[GFN1-xTB (tight binding)] fluorite-type cobalt disilicide, -1% uniaxial strain along [111]: cell volume per atom = 13.6 Å^3/atom [expt.: unstrained CoSi2 (Fm-3m): volume 12.87 Å³/atom (diffraction)]
[Stillinger-Weber (force field)] Hg3SeTe5Zn3 (P3m1, trigonal): cell volume per atom = 29.8 Å^3/atom
[DFT-LDA] GaO3Sc (R-3, rhombohedral): cell volume per atom = 10.3 Å^3/atom
[PET-MAD-S 1.6 (machine-learned potential)] antiperovskite Ca3OSn (Pm-3m, cubic): cell volume per atom = 22.4 Å^3/atom [expt.: volume 22.59 Å³/atom (diffraction)]
[MACE-MPA-0 (machine-learned potential)] K3O2Pt (P42/mnm, tetragonal): cell volume per atom = 22.9 Å^3/atom
[DFT (PBE)] ordered Hg0.5Zn0.5Te (R3m, rhombohedral), +2.4% biaxial strain in the (0001) plane: cell volume per atom = 34.6 Å^3/atom
[DFT (PBE)] AlO6Y3 (R3, rhombohedral): cell volume per atom = 12.9 Å^3/atom
[DFT (PBEsol)] Ge3Si5 (Cmm2), -0.8% uniaxial strain along [010]: cell volume per atom = 21.0 Å^3/atom